Calculated properties

compound  symmetry  system  theory  remark  result  experiment
Ti$_{3}$W$_{3}$Al$_{2}$  R32  -  EAM (force field)  without LO-TO splitting  highest phonon wavenumber at q = 0 (without LO–TO splitting) 361 1/cm  -
BaMgPt$_{2}$Al(100) surface  I$\bar{4}$m2  slab thickness = 4.3 Å  PBEsol  -  surface energy σ 0.93 J/m^2  -
Ca$_{3}$InGa(001) surface  Cmcm  slab thickness = 10.5 Å  r²SCAN  -  average distance from each atom to its closest neighbor 3.159 Å; film thickness measured between the outermost atomic centers 8.253 Å; shortest nearest-neighbor distance 3.083 Å  -
CsO$_{2}$Cl  Cmcm  -  PBEsol  -  mean atomic volume 22.7 Å3/atom  -
Ga$_{5}$AlN$_{5}$As  P3m1  -  PBEsol  -  a-axis length 3.277 Å; unit cell dimension c 16.53 Å  -
Rh$_{3}$Cu$_{4}$  I4/mmm  -  rev-vdW-DF2  doubtful: it includes the strain energy of another functional's geometry  heat of formation 0.07 eV per atom  -
PdZn$_{7}$  Fm$\bar{3}$m  Al$_{Zn}$ (next to 12 Zn), 1 out of 28  PBEsol  -  electronic density of states near the Fermi level (within about 0.4 eV) 0.283 states/eV per atom  -
CaMgAu$_{2}$(11$\bar{2}$0) surface  R$\bar{3}$m  slab thickness = 11.6 Å  HSEsol  -  E$_{vac}$ − E$_{F}$ 3.59 eV  -
Ba$_{4}$PtO$_{6}$  R$\bar{3}$c  neutral Ba$_{i}$, cell size N$_{atoms}$ = 44  HSE06  -  calculated maximum bandgap in the neighbourhood of the Fermi energy 2.336 eV; calculated HOMO-LUMO gap 2.336 eV; total magnetization of the cell 2 Bohr magnetons; largest single-site spin moment (m$_{max}$) 0.490 Bohr magnetons  -
La$_{6}$Sn$_{2}$NO  Fm$\bar{3}$m  F$_{O}$, 1 out of 4  LDA  -  electronic density of states near the Fermi level (within about 0.4 eV) 0.749 states/eV per atom  -
body-centered cubic vanadium metal  -  -  r²SCAN  -  electronic density of states near the Fermi level (within about 0.4 eV) 1.612 states/eV per atom; polycrystalline shear modulus in the Voigt-Reuss-Hill approximation 30.02 GPa; polycrystalline Young's modulus (Hill) 85.65 GPa; C11 276.0 GPa; C12 153.7 GPa; C44 17.84 GPa  shear modulus = 47.41 GPa (cubic, 298 K), Young's modulus = 130 GPa (293 K), C11 = 228 GPa (single crystal), C12 = 119 GPa (single crystal, 300 K), C44 = 43.4 GPa (bcc, 298 K)
Pd$_{2}$AgGa(110) surface  P4/mmm  slab thickness = 4.1 Å  LDA  -  calculated electronic band gap 0.00 eV  -
K3NaS2O8  P-3m1  neutral S vacancy, 28-atom cell, from the pure elements  PET-OMat-S+D3(BJ) (machine-learned potential)  -  formation enthalpy 13.95 eV  -
dimagnesium silicate  Cmc2$_{1}$  Ni$_{Si}$, 1 out of 6  HSE06  -  calculated maximum bandgap in the neighbourhood of the Fermi energy 3.424 eV; calculated HOMO-LUMO gap 2.714 eV  undoped Mg2SiO4 (forsterite, Pnma): band gap = 8.4 eV (single crystal)
Zn$_{6}$S$_{5}$Te  R3  P$_{S}$ (site 3 of 3), 1 out of 20  HSE06  -  substitutional energy 2.74 eV  -
ordered Sn$_{0.6}$Ge$_{0.4}$  I$\bar{4}$m2  neutral Sn$_{i}$, cell size N$_{atoms}$ = 30  GAM  -  electronic density of states near the Fermi level (within about 0.4 eV) 0.131 states/eV per atom  -
Heusler NbRu$_{2}$Al  -  Mg$_{Al}$, 1 out of 8  r2SCAN+rVV10  -  electronic density of states near the Fermi level (within about 0.4 eV) 0.244 states/eV per atom  -
RuIr3  P4/mmm  (110) surface, 9.5 Å film  HISS  -  calculated electronic band gap 0.00 eV  -
SiO2  C2/m  Ge substituting for O (site 8 of 8), 1 in 24  r²SCAN  -  calculated maximum bandgap in the neighbourhood of the Fermi energy 2.900 eV; calculated HOMO-LUMO gap 2.900 eV  undoped SiO2 (phase not stated): band gap = 9.0 eV (300 K)
NaMnCl3  R-3  (0001) surface, 12.3 Å film  HSE06  -  ionisation energy 8.07 eV  -
Tl2SnO3  Pnma  -  HSE06  -  calculated maximum bandgap in the neighbourhood of the Fermi energy 1.771 eV; calculated HOMO-LUMO gap 1.771 eV  -
AgZnInTe$_{3}$(010) surface  Cm  slab thickness = 4.5 Å  PBEsol  -  calculated electronic band gap 1.39 eV  -
Y$_{2}$LuAlO$_{6}$  R$\bar{3}$  Sc$_{Y}$, 1 out of 8  HSE06  -  a-axis length 5.584 Å; unit cell dimension c 13.39 Å; average bond length at the dopant site (6 nearest neighbors) 2.168 Å; ΔV$_{atom}$/V$_{atom}$ -0.737 %  -
CoPdGe$_{2}$Si$_{2}$  R3m  Sn$_{Si}$ (4-fold site), 1 out of 8  PBEsol  -  substitutional energy 0.51 eV  -